DFT results

Compound & Symmetry & Case & Functional & Result & experiment \\
\hline
(100)-oriented orthorhombic molybdenum digermanide surface & - & - & r²SCAN & surface energy 1.92 J/m2 & - \\
B & Pnnm & (102) surface & r²SCAN & surface energy 2.58 J/m2 & - \\
BiO₂Rb & C2/c, No. 15 & - & AFQMC on cohesion (against r2SCAN) & correction by AFQMC to the cohesive energy 0.04 eV per atom & - \\
B₃MnW₃ & Cmcm, No. 63 & - & r²SCAN & bulk modulus 315 GPa & - \\
MnSiTe₄Tl₂ & I4̄2m, No. 121 & - & HSE & calculated least direct gap 0.98 eV & - \\
F₂O₉Pb₂Ti₄ & C2/m, No. 12 & - & HSE & calculated least direct gap 4.09 eV & - \\
stannite CuInSe₄Zn₂ & - & - & r2SCAN+rVV10 & net magnetic moment 0.00 μB/atom & - \\
θ-TaN & P-6m2 & - & r²SCAN & volume 10.8 Å³/atom & volume 10.78 Å³/atom (diffraction) \\